First-principles data

As measured, S (octahedral (orthorhombic), Fddd) at ambient pressure has a density of 2.07 g/cm³ (273 K). At the HSE06+D3 level, orthorhombic S [Cmcm] (pressure: 3 GPa) shows a lattice constant a of 9.120 Å, a lattice constant b of 4.939 Å, a lattice constant c of 3.759 Å, a density of 2.515 g/cm³, a mean distance to the nearest neighbour of 1.856 Å and a shortest distance from S to its first shell of neighbours of 1.856 Å. In experiments on CIN (hexagonal, R3m) at ambient pressure, a = 6.87, c = 6.02 Å. At the HSE06+D3 level, rhombohedral CIN [R3m] (pressure: 1 GPa) shows a lattice constant a of 6.635 Å, a lattice constant c of 5.814 Å, a density of 3.437 g/cm³, a mean distance to the nearest neighbour of 1.438 Å, a shortest distance from I to its first shell of neighbours of 2.000 Å and a longest distance from I to its first shell of neighbours of 2.000 Å. At the DFT (r2SCAN) level, cubic Cr₂Ir [Fd3̄m] shows a lattice constant a of 6.631 Å, a density of 13.49 g/cm³, a mean distance to the nearest neighbour of 2.479 Å, a shortest distance from Ir to its first shell of neighbours of 2.749 Å and a longest distance from Ir to its first shell of neighbours of 2.871 Å. In experiments on C48H20Cl4 (P-1), a = 4.074, b = 14.151, c = 14.771 Å (single crystal, 200 K, single-crystal X-ray diffraction, on the paper's own axes). At the rVV10 level, triclinic C₄₈H₂₀Cl₄ [P1̄] shows a lattice constant a of 3.946 Å, a lattice constant b of 14.03 Å, a lattice constant c of 14.69 Å, a density of 1.653 g/cm³, a mean distance to the nearest neighbour of 1.249 Å and a shortest distance from H to its first shell of neighbours of 1.082 Å.